formula & symmetry & system & method & result & experiment \\
\hline
H4 Na2 Ni1 O10 Se2 & #2 & biaxially strained by +2% in the (100) plane & PBE & cell length a 5.538 Å; b-axis lattice constant 6.128 Å; unit-cell parameter c 7.472 Å; D$_{calc}$ 3.251 g/cm^3; mean NN distance 1.560 Å; d$_{min}$(Se–first shell) 1.653 Å & H4 Na2 Ni1 O10 Se2 (P-1): a = 5.912, b = 7.182, c = 5.511 Å (structure determination, on the paper's own axes) \\
Cl1 N1 Na4 & #187 & - & rev-vdW-DF2 & cell length a 4.363 Å; unit-cell parameter c 7.129 Å; D$_{calc}$ 1.998 g/cm^3; mean NN distance 2.571 Å & - \\